First-principles data

| compound | space group | system | functional | remark | result | measured |
|---|---|---|---|---|---|---|
| bcc iron | - | - | DFT-PBEsol | - | density of electronic states g(E) within roughly 0.2 eV on either side of the Fermi level 0.926 states/eV per atom; Fermi-surface average of vF 4.075 10⁵ m/s; spin polarisation in the vicinity of the Fermi level 47.61 %; maximum site-projected spin moment 2.226 Bohr magnetons | ordered moment 2.2 μB (bcc, for Fe, 0 K, neutron diffraction) |
| indium monotelluride (InTe) | - | film with its surfaces parallel to the (110) planes, about 13 Å thick, with gallium in place of the outermost indium | DFT (LDA) | - | density of electronic states g(E) within roughly 0.2 eV on either side of the Fermi level 0.464 states/eV per atom | - |
| rhombohedral LaAlO3 | R-3c, no. 167 | neutral vacant La site (VLa), relative to the pure elements, supercell of 40 atoms | SevenNet-l3i5 (machine-learned potential) | - | energy of formation 11.7 eV | - |
| orthorhombic barium chloride | Pnma, no. 62 | (001) facet, 9.4 Å slab | rev-vdW-DF2 | - | IP 7.0 eV | - |
| PdMnGe | - | film with its surfaces parallel to the (10-10) planes, about 10 Å thick, with hafnium in place of the outermost palladium | DFT-r2SCAN | - | density of electronic states g(E) within roughly 0.2 eV on either side of the Fermi level 0.510 states/eV per atom; spin polarisation in the vicinity of the Fermi level -6.06 %; maximum site-projected spin moment 3.727 Bohr magnetons | - |
| beta-Ga2O3 | C2/m | - | PET-MAD-S 1.6 (machine-learned potential) | - | average volume per atom 11 Å³/atom | volume 10.44 Å³/atom (273 K, diffraction) |
| ordered Ta0.5Nb0.5P2 | Cm, no. 8 | neutral Nb-on-Ta antisite defect (NbTa), relative to the pure elements, supercell of 36 atoms | DFT-PBE | - | energy of formation -0.1 eV | - |
| beta-PbLi | Pm-3m, no. 221 | (110) facet, 17.6 Å slab | DFT-PBEsol | doubtful | density of electronic states g(E) within roughly 0.2 eV on either side of the Fermi level 0.329 states/eV per atom | - |